Simulation summary

β-KBH4 | AM05 | length of lattice vector a 4.733 Å | c 6.654 Å; vs measured: a = 4.684, c = 6.571 Å (diffraction)
rhombohedral B4C | revPBE+D3 | length of lattice vector a 5.598 Å | c 12.007 Å; vs measured: a = 5.6, c = 12.1 Å
Zn3As2 (P42/nmc) | DFT (r2SCAN) | length of lattice vector a 8.335 Å | c 11.700 Å; vs measured: a = 8.316, c = 11.76 Å (Zn3P2 type)
cervantite (SbO2) | hybrid DFT (HSE06) | length of lattice vector a 5.459 Å | cell length b 4.843 Å | c 11.837 Å; vs measured: a = 5.434, b = 4.809, c = 11.779 Å (diffraction, on the paper's own axes)
diaoyudaoite (NaAl11O17) | B3LYP | length of lattice vector a 5.621 Å | c 22.685 Å; vs measured: a = 5.59, c = 22.53 Å (β-Al2O3)
rubidium-intercalated graphite (RbC8) | r2SCAN+D4 | length of lattice vector a 4.946 Å | cell length b 8.567 Å | c 22.468 Å; vs measured: a = 4.95, c = 22.78 Å (on the paper's own axes)
inverse spinel NiFe2O4 (Imma) | r2SCAN+D3 (remark: D3 may have made this false) | length of lattice vector a 5.872 Å | cell length b 5.871 Å | c 8.243 Å
wurtzite-stannite Cu2CdGeS4 | revTPSS | length of lattice vector a 7.722 Å | cell length b 6.542 Å | c 6.300 Å; vs measured: a = 7.702, b = 6.549, c = 6.293 Å (orthorhombic wurtzite-like, diffraction, on the paper's own axes)
cubic Rb2TeI6 | MS2 | length of lattice vector a 11.720 Å
KSb5S8 (Pc) | AM05 | length of lattice vector a 8.441 Å | cell length b 19.431 Å | c 12.227 Å | unit-cell angle β 132.93 degrees
NaTl-type LiIn | DFT (LDA) | length of lattice vector a 6.669 Å; vs measured: a = 6.8 Å (B32)
Ba2YInSe5 (Cmc21) | BEEF-vdW | length of lattice vector a 4.328 Å | cell length b 19.238 Å | c 13.562 Å; vs measured: a = 4.252, b = 18.74, c = 13.271 Å (153 K, diffraction, on the paper's own axes)
NbNi3 (Pmmn) | rVV10 | length of lattice vector a 4.276 Å | cell length b 5.151 Å | c 4.586 Å; vs measured: a = 4.26, b = 5.116, c = 4.565 Å (diffraction, on the paper's own axes)
chalcopyrite AgAlTe2 | hybrid DFT (HSE06) | length of lattice vector a 6.384 Å | c 12.092 Å; vs measured: a = 6.309, c = 11.85 Å (chalcopyrite, 298 K)
alpha-Ta5Si3 (I4/mcm) | r2SCAN+D3 | length of lattice vector a 6.501 Å | c 11.801 Å; vs measured: a = 6.503, c = 11.849 Å (experimental value quoted from Parthé et al. 1955)
Pb (Fm-3m) | optB88-vdW | length of lattice vector a 5.024 Å; vs measured: a = 4.939 Å (fcc)
B2S3-I | DFT (PBEsol) | length of lattice vector a 4.104 Å | cell length b 10.774 Å | c 18.833 Å | unit-cell angle β 96.48 degrees
rutile SnO2 (P42/mnm) | r2SCAN+D3 | length of lattice vector a 4.747 Å | c 3.196 Å; vs measured: a = 4.73, c = 3.18 Å (cassiterite)
K2Mo2O7 (P-1) | HSE06+D3 | length of lattice vector a 6.870 Å | cell length b 7.172 Å | c 7.489 Å | α 82.42 degrees | unit-cell angle β 68.73 degrees | interaxial angle gamma 85.88 degrees
cubic perovskite KMnF3 (Pm-3m) | optB86b-vdW | length of lattice vector a 4.201 Å; vs measured: a = 4.182 Å (cubic perovskite, X-ray diffraction)
Heusler Pd2HfGa | B3LYP | length of lattice vector a 6.472 Å
cotunnite-type SrH2 | r2SCAN+D4 | length of lattice vector a 6.305 Å | cell length b 3.822 Å | c 7.258 Å; vs measured: a = 6.382, b = 3.874, c = 7.322 Å (powder X-ray diffraction, on the paper's own axes)
Na7Co2O6 (C2/c) | PBE0 | length of lattice vector a 14.522 Å | cell length b 5.777 Å | c 10.596 Å | unit-cell angle β 105.04 degrees
natrotantite (Na2Ta4O11) | vdW-DF-cx | length of lattice vector a 6.209 Å | c 36.784 Å; vs measured: a = 6.209, c = 36.609 Å (natrotantite)
1:2 ordered perovskite Ba3MgNb2O9 | DFT (PBE) | length of lattice vector a 5.824 Å | c 7.147 Å; vs measured: a = 5.8, c = 7.09 Å (powder X-ray diffraction)
CaC2 (I4/mmm) | revTPSS | length of lattice vector a 3.862 Å | c 6.400 Å; vs measured: a = 3.87, c = 6.37 Å (C11 tetragonal)
ZnMn2O4 (I41/amd) | PBE0 | length of lattice vector a 5.699 Å | c 9.310 Å; vs measured: a = 8.087 Å (spinel, face-centred spinel cell)
LuNiC2 (Amm2) | vdW-DF2 | length of lattice vector a 3.572 Å | cell length b 4.546 Å | c 6.137 Å; vs measured: a = 3.45, b = 4.479, c = 5.986 Å (295 K, powder X-ray diffraction, on the paper's own axes)
sursassite Mn2Al3Si3O11(OH)3 | PBE0 | length of lattice vector a 8.662 Å | cell length b 5.751 Å | c 9.689 Å | unit-cell angle β 109.30 degrees
1T-TiS2 | optB88-vdW | length of lattice vector a 3.417 Å | c 5.738 Å; vs measured: a = 3.407, c = 5.689 Å
rocksalt CsH (Fm-3m) | r2SCAN+D3 | length of lattice vector a 6.321 Å; vs measured: a = 6.38 Å (NaCl type (B1))
D03 Fe3Si | rVV10 | length of lattice vector a 5.616 Å; vs measured: a = 5.64 Å